Computed values

MACE-MPA-0+D3(BJ) (machine-learned potential) run on rock-salt scandium(III) nitride (Fm3̄m, cubic) finished: average volume per atom = 11 A^3/atom; vs expt.: volume = 10.94 Å³/atom (diffraction)
GFN1-xTB (tight binding) run on trigonal AlGa₂P₃ (P3m1, trigonal), +1% biaxial strain in the (0001) plane finished: lowest optical phonon frequency at Γ (imaginary shown as negative) = 66.78 cm-1
r2SCAN run on plumbous bromide, isolated sheet finished: theoretical band gap = 3.2 eV
PBEsol run on orthorhombic InAlSc₂N₄ (Pmm2, orthorhombic), -2.4% biaxial strain in the (001) plane, other dimensions held (remark: doubtful) finished: m_e* = 0.52 m0
r2SCAN run on TiTa (R-3m) finished: total DOS at the Fermi energy = 1.374 states/eV per atom, average Fermi velocity = 4.386 10⁵ m/s, relative total energy (P3m1 phase taken as zero) = -19.08 meV/atom
PBE run on rhombohedral Sn₃ZrS₇Te (R3m, rhombohedral) finished: theoretical band gap = 0.2 eV
r2SCAN run on V2WCN2 (Pm) finished: theoretical band gap = 0.0 eV
PET-OMat-S (machine-learned potential) run on monoclinic ZnCu₃SSe₃ (Pm, monoclinic) finished: average volume per atom = 21 A^3/atom
r2SCAN run on Cr2Mn2O7 (Fdd2) finished: net magnetic moment μ = 1.1 μB per atom
PW91 run on rock-salt BaS (Fm-3m) finished: average volume per atom = 33 A^3/atom; vs expt.: volume = 32.58 Å³/atom (diffraction)
PW91 run on Zn3CTe (Pmmm), at 16 GPa finished: theoretical band gap = 0.0 eV
SevenNet-0 (machine-learned potential) run on orthorhombic YNa₂S₂F (Cmmm, orthorhombic) finished: average volume per atom = 22 A^3/atom
r2SCAN run on SnGeO2 (Cmc21) finished: theoretical min. direct gap = 2.461 eV
PET-OMat-S (machine-learned potential) run on tetragonal Ge₅SnN₈ (I4̄, tetragonal) finished: elastic modulus C44 = 115.7 GPa, ν (Hill average) = 0.287, theoretical Vickers hardness (H_v, empirical model) = 12.28 GPa, longitudinal wave speed c_L in a polycrystal = 6.887 km/s, isotropic aggregate V_S = 3.767 km/s, Debye temperature Θ_D from the average sound velocity = 541.9 K
WC run on orthorhombic TaTiSiGe (Pmmm, orthorhombic) finished: density of states N(E) averaged over approximately E_F ± 0.2 eV = 0.479 states/eV per atom
r2SCAN+rVV10 run on trigonal ZrHfS₄ (P3̄m1, trigonal), +1.5% biaxial strain in the (0001) plane finished: average volume per atom = 23 A^3/atom
HSE06 run on orthorhombic AgLi₂Cl₃ (Immm, orthorhombic), +0.8% biaxial strain in the (100) plane finished: theoretical band gap = 4.2 eV
r2SCAN run on GeSi2 (P-3m1), +2% biaxial strain in the (0001) plane (remark: without LO-TO splitting) finished: top zone-centre optical mode = 492 cm-1
revPBE run on trigonal SnSi₃ (P3m1, trigonal), +0.8% biaxial strain in the (0001) plane finished: average volume per atom = 25 A^3/atom
MACE-MPA-0 (machine-learned potential) run on monoclinic GeSiO₄ (C2, monoclinic), +3% biaxial strain in the (010) plane, other dimensions held finished: E_strained − E_unstrained = 8.383 meV/atom, ⟨σ_∥⟩ (tension positive) = 2.746 GPa
PBE+D3(BJ) run on rhombohedral ReWS₄ (R3m, rhombohedral) finished: enthalpy of formation = -0.6 eV atom⁻¹
HSE06@PBE run on NbHgSeS₂, isolated sheet finished: theoretical band gap = 2.2 eV
PBE+D3(BJ) run on tetragonal bismuth oxyselenide (I4/mmm, tetragonal), -1.5% uniaxial strain along [001] (remark: without LO-TO splitting) finished: top zone-centre optical mode = 438 cm-1
PBE+U run on Gd2Ir15Au2 (R-3m) finished: highest spin moment of any atom = 6.880 μ_B